Calculated properties

| compound | space group | system | method | remark | result | experiment |
|---|---|---|---|---|---|---|
| Cu | Fd-3m | - | PBE | - | density of states within about 0.2 eV of the Fermi level 0.327 states/eV per atom | - |
| Ca₂Pb₃Ge₃ | P-4m2 | - | PW91 | - | density of states within about 0.2 eV of the Fermi level 0.357 states/eV per atom | - |
| ZrMoPd₆ | Pmm2 | cell parameters taken from ZrMoNi₆ | LAK | - | density of states within about 0.2 eV of the Fermi level 0.489 states/eV per atom | - |
| Pt₃PdGeSi₃ | Pm | -0.8% (001) biaxial strain | RPBE | - | density of states within about 0.2 eV of the Fermi level 0.275 states/eV per atom | - |
| MgTiCo₆C₂ | P4/mmm | -1% [100] uniaxial strain | PBEsol | doubtful: the average over energy may be far from the value at the Fermi level itself, and can even change the other way | density of states within about 0.2 eV of the Fermi level 0.442 states/eV per atom | - |
| hcp Mg | P6₃/mmc | - | revTPSS | - | density of states within about 0.2 eV of the Fermi level 0.372 states/eV per atom; mean Fermi velocity 9.852 10⁵ m/s | - |
| AgS | F-43m | cell parameters taken from AgSe | PBE | - | density of states within about 0.2 eV of the Fermi level 1.155 states/eV per atom; mean Fermi velocity 3.825 10⁵ m/s | - |
| Pb₅C₄Ge | Imm2 | - | TPSS | - | density of states within about 0.2 eV of the Fermi level 0.114 states/eV per atom | - |
| HfTi3N4 | P4/mmm | +3% biaxial strain in the (100) plane | PBE | - | density of states within about 0.2 eV of the Fermi level 0.440 states/eV per atom; energy relative to the unstrained cell 28.39 meV/atom; mean in-plane stress, positive in tension 14.32 GPa | - |
| CdPbSe₂ | P4mm | - | LDA | - | density of states within about 0.2 eV of the Fermi level 0.170 states/eV per atom; mean Fermi velocity 5.901 10⁵ m/s | - |
| stannite Cu2MnSnS4 | I-42m | +1% biaxial strain in the (110) plane | PBEsol | - | density of states within about 0.2 eV of the Fermi level 0.146 states/eV per atom; spin polarisation near the Fermi level 20.57 %; largest spin moment on one atom 4.011 μB; energy relative to the unstrained cell 1.335 meV/atom; mean in-plane stress, positive in tension 1.197 GPa | unstrained Cu2MnSnS4 (I-42m): ordered moment 4.28 μB (single crystal, for Mn, 2 K, single-crystal neutron diffraction) |
| B20 PtAl | P2₁3 | - | PBEsol | - | density of states within about 0.2 eV of the Fermi level 0.210 states/eV per atom; shear modulus (Hill average) 81.07 GPa; Young's modulus (Hill average) 214.7 GPa; elastic constant C11 319.7 GPa; elastic constant C12 145.7 GPa; elastic constant C44 77.35 GPa | - |
| RuNiSi₄ | R-3m | - | PBE | - | density of states within about 0.2 eV of the Fermi level 0.346 states/eV per atom | - |
| CrNbCSi | R3m | -2.4% biaxial strain in the (0001) plane | vdW-DF-cx | - | density of states within about 0.2 eV of the Fermi level 0.919 states/eV per atom; mean Fermi velocity 2.708 10⁵ m/s; spin polarisation near the Fermi level -6.26 %; largest spin moment on one atom 0.141 μB | - |
| NiAs-type MoN | P63/mmc | +1.6% biaxial strain in the (11-20) plane, other dimensions held | PBE | - | density of states within about 0.2 eV of the Fermi level 0.491 states/eV per atom; mean Fermi velocity 6.729 10⁵ m/s | - |
| Pd2NiSi6 | I4/mmm | on the lattice of Co2NiSi6 | r2SCAN | - | density of states within about 0.2 eV of the Fermi level 0.230 states/eV per atom | - |
| Nb6TlIn | Pm-3 | on the lattice of Nb6CdIn | PBEsol | - | density of states within about 0.2 eV of the Fermi level 1.475 states/eV per atom | - |
| WRu₂Co₃ | P3m1 | - | PBE | - | density of states within about 0.2 eV of the Fermi level 1.113 states/eV per atom; spin polarisation near the Fermi level -4.01 %; largest spin moment on one atom 1.356 μB | - |
| SiC | P63/mmc | - | AM05 | - | density of states within about 0.2 eV of the Fermi level 0.107 states/eV per atom; energy relative to the Pm structure -118.3 meV/atom | - |
| Zr₃Ag₃Cd₂ | Pmm2 | - | LDA | - | density of states within about 0.2 eV of the Fermi level 0.653 states/eV per atom | - |
| HfZr₂VN₄ | Pmm2 | +1.2% [010] uniaxial strain | PBE | - | density of states within about 0.2 eV of the Fermi level 0.430 states/eV per atom; spin polarisation near the Fermi level 16.07 %; largest spin moment on one atom 1.445 μB; energy relative to the unstrained cell 2.390 meV/atom; uniaxial stress, positive in tension 5.719 GPa | - |
| FeCoNi | P3m1 | +0.5% (0001) biaxial strain | LDA | - | density of states within about 0.2 eV of the Fermi level 1.298 states/eV per atom; mean Fermi velocity 2.333 10⁵ m/s; spin polarisation near the Fermi level -67.78 %; largest spin moment on one atom 2.469 μB | - |
| VC | Fm-3m | cell parameters taken from TiC | WC | - | density of states within about 0.2 eV of the Fermi level 0.660 states/eV per atom; mean Fermi velocity 4.157 10⁵ m/s | - |
| ReSeTe | - | 2D slab | PBEsol | - | density of states within about 0.2 eV of the Fermi level 0.291 states/eV per atom | - |